LiAsCr₄O₈ (space group I4̄m2), biaxial ε∥ = +1%, (001) plane | PBEsol | c-axis lattice parameter: 8.036 Å | ρ_calc: 4.752 g cm⁻³ | average distance from each atom to its closest neighbor: 1.978 Å | shortest Li nearest-neighbour distance: 1.991 Å | maximum first-shell Li–neighbour separation r_max: 1.992 Å | ε⊥ (normal to the (001) plane): -1.630 %
MgY₂Ge₂ (space group P4/mbm), biaxial ε∥ = -3%, (100) plane | PBEsol | c-axis lattice parameter: 4.063 Å | ρ_calc: 5.517 g cm⁻³ | average distance from each atom to its closest neighbor: 2.699 Å | shortest Mg nearest-neighbour distance: 2.768 Å | maximum first-shell Mg–neighbour separation r_max: 2.926 Å | ε⊥ (normal to the (100) plane): 2.304 %
CoNi₂Si₆ (space group I4/mmm), +1% strain applied along the [100] axis | PBE | c-axis lattice parameter: 16.10 Å | ρ_calc: 4.828 g cm⁻³ | average distance from each atom to its closest neighbor: 2.327 Å | shortest Si nearest-neighbour distance: 2.320 Å | maximum first-shell Si–neighbour separation r_max: 2.727 Å | avg. transverse strain εT: -0.288 %
Ba3ZrTi2O9 (space group P4/mmm), -3% biaxial strain in the (100) plane | PBEsol | c-axis lattice parameter: 11.71 Å | ρ_calc: 6.467 g cm⁻³ | average distance from each atom to its closest neighbor: 2.114 Å | shortest Ba nearest-neighbour distance: 2.728 Å | maximum first-shell Ba–neighbour separation r_max: 2.916 Å | ε⊥ (normal to the (100) plane): 2.011 %
BaAgAs (space group P6₃/mmc), biaxial ε∥ = +3%, (101̄0) plane | r2SCAN | c-axis lattice parameter: 9.273 Å | ρ_calc: 6.101 g cm⁻³ | average distance from each atom to its closest neighbor: 2.931 Å | shortest Ba nearest-neighbour distance: 3.493 Å | maximum first-shell Ba–neighbour separation r_max: 3.581 Å | ε⊥ (normal to the (101̄0) plane): -1.552 % [measured: unstrained BaAgAs (P63/mmc): a = 4.607, c = 8.915 Å (powder XRD)]
LuTaO4 (space group P-4m2) | PBE (remark: doubtful) | c-axis lattice parameter: 5.397 Å
SrZrPd₂Bi₂ (space group R3m), -1% strain applied along the [11̄00] axis | PBEsol | c-axis lattice parameter: 24.02 Å | ρ_calc: 9.050 g cm⁻³ | average distance from each atom to its closest neighbor: 2.757 Å | shortest Pd nearest-neighbour distance: 2.609 Å | maximum first-shell Pd–neighbour separation r_max: 3.141 Å | avg. transverse strain εT: 0.385 %
ZrWO5 (space group I4mm), at 10 GPa | PBEsol (remark: doubtful) | c-axis lattice parameter: 8.519 Å